DFT results

| crystal | space group | system | functional | remark | result | experimental value |
|---|---|---|---|---|---|---|
| Pd2NBr | P42 | - | r²SCAN | - | mean density of states in a window of roughly ±0.4 eV centred on E_F 0.566 states/eV per atom | - |
| ordered Hg3Sb1.5As0.5 | No. 166 | - | GGA-PBEsol | - | cell volume per atom 29.4 A^3/atom | - |
| Ti2MoN3 | No. 71 | - | GGA-PBE | - | unit-cell parameter a 2.990 angstrom; b lattice parameter 4.271 angstrom; lattice constant c 9.160 angstrom; density ρ 6.633 g/cm3; mean NN distance 2.109 angstrom | - |
| Al2InGaS6 | No. 187 | - | GGA-PBEsol | - | cell volume per atom 20.4 A^3/atom | - |
| BiSbSe2Te | - | sheet, -1% biaxial strain in its plane | PBE0@PBE | - | theoretical band gap E_g 1.97 eV | - |
| MgCo2O3 | No. 156 | at p = 16 GPa | GGA-PBEsol | doubtful | mean density of states in a window of roughly ±0.2 eV centred on E_F 0.620 states/eV per atom; spin polarisation in the vicinity of the Fermi level -24.01 % | - |
| ScBiAl2O6 | No. 146 | - | r²SCAN | - | conduction-band effective mass 0.61 m_e | - |
| aluminum niobate | No. 31 | - | GGA-PBEsol | - | cell volume per atom 13.1 A^3/atom | - |
| ordered InP0.5Sb0.5 | No. 160 | -0.8% (11-20) biaxial strain | GGA-PBEsol | - | cell volume per atom 29.6 A^3/atom | - |
| ordered Ge1.5Si1.5N4 | No. 9 | - | MACE-MPA-0 (machine-learned potential) | without LO-TO splitting | ω_max(Γ) 924 cm⁻¹ | - |
| rocksalt lead selenide | No. 225 | NaCl-type starting structure | GW (G0W0@PBE) | - | theoretical band gap E_g 0.67 eV | band gap 0.27 eV (halite) |
| Sr2HfTiO6 | No. 87 | -3% (001) biaxial strain | GGA-PBEsol | - | unit-cell parameter a 5.432 angstrom; lattice constant c 8.208 angstrom; density ρ 6.822 g/cm3; mean NN distance 2.070 angstrom; minimum first-shell distance around O 1.912 angstrom; longest O–neighbour distance in the first coordination sphere 2.085 angstrom | - |
| LiSrHfBiO6 | F-43m | - | GGA-PBEsol | - | conduction-band effective mass 0.36 m_e | - |
| Y2S2Te | No. 109 | - | revPBE | doubtful: it includes the strain energy of another functional's geometry | ΔE_f -1.55 eV atom⁻¹ | - |
| SnGe2Si3N8 | No. 6 | uniaxial [010] strain of +1% | GGA-PBE | - | E_strain 1.311 meV atom⁻¹; uniaxial stress (tension positive) 3.582 GPa | - |
| PbSb2Te4 | - | two-dimensional crystal | GGA-PBEsol | - | valence band maximum below the vacuum level 5.06 eV | - |
| ZrSSe | - | two-dimensional crystal | GGA-PBE | doubtful | valence band maximum below the vacuum level 6.48 eV | - |
| HgZn2Sn3P6 | No. 115 | -1.5% (001) biaxial strain | GGA-PBE | doubtful: the gap is so narrow that the bands may be crossed or inverted | theoretical band gap E_g 0.03 eV | - |
| Os2Si3 | Pbcn | -1.5% biaxial strain in the (001) plane | GGA-PBEsol | - | conduction-band effective mass 0.28 m_e | - |
| LaSb2As3 | P-6m2 | +1.5% biaxial strain in the (10-10) plane, other dimensions held | DFT-LDA | - | mean density of states in a window of roughly ±0.2 eV centred on E_F 0.384 states/eV per atom; E_strain 5.510 meV atom⁻¹; ⟨σ_∥⟩ (tension positive) 2.310 GPa | - |
| AuGaSe2 | No. 160 | - | SCAN | doubtful: it includes the strain energy of another functional's geometry | ΔE_f -0.24 eV atom⁻¹ | - |
| TiTaO4 | No. 65 | - | GGA-PBEsol | - | magnetic moment per atom 0.10 μ_B/atom | - |
| Ag3CuAu2Sn2 | No. 38 | - | GGA-PBEsol | - | ΔE_f -0.04 eV atom⁻¹ | - |
| distrontium iridium tetroxide | No. 139 | - | PET-OMat-S (machine-learned potential) | - | cell volume per atom 14.2 A^3/atom | Sr2IrO4 (I41/acd): volume 13.89 Å³/atom (diffraction) |
| VSeTe | No. 187 | -2.4% (0001) biaxial strain | rev-vdW-DF2 | - | lattice strain Δd/d_0 of the (0001) planes 2.520 % | - |
| boron nitride | No. 216 | - | GW (G0W0@LDA) | - | theoretical band gap E_g 6.34 eV | band gap 6.36 eV (zincblende, 298 K) |
| Ti3PtSi4 | No. 6 | - | LAK | doubtful: it includes the strain energy of another functional's geometry | ΔE_f -0.51 eV atom⁻¹ | - |
| Ba2ZrSi2O8 | P4bm | - | PBE+U | - | theoretical band gap E_g 4.47 eV | - |
| GaAl3P3As | No. 160 | - | r²SCAN+D3(BJ) | - | conduction-band effective mass 0.34 m_e | - |
| 3R-tantalum diselenide | - | - | DFT-LDA | - | ab-plane ρ × λ 11.87 10⁻¹⁶ Ω m²; (ρλ)_c 84.60 10⁻¹⁶ Ω m² | - |
| ScGe2GaTe5 | P3m1 | - | rVV10 | - | density ρ 5.617 g/cm3; mean NN distance 2.869 angstrom; unit-cell parameter a 4.176 angstrom; lattice constant c 17.57 angstrom; mean bond length between the Ga site and its 6 nearest neighbours 3.046 angstrom | - |
| Ag3Cu2Cl5 | No. 12 | -3% (010) biaxial strain | GGA-PBEsol | - | unit-cell parameter a 12.76 angstrom; b lattice parameter 4.193 angstrom; lattice constant c 8.602 angstrom; density ρ 5.132 g/cm3; mean NN distance 2.387 angstrom; minimum first-shell distance around Cl 2.260 angstrom | - |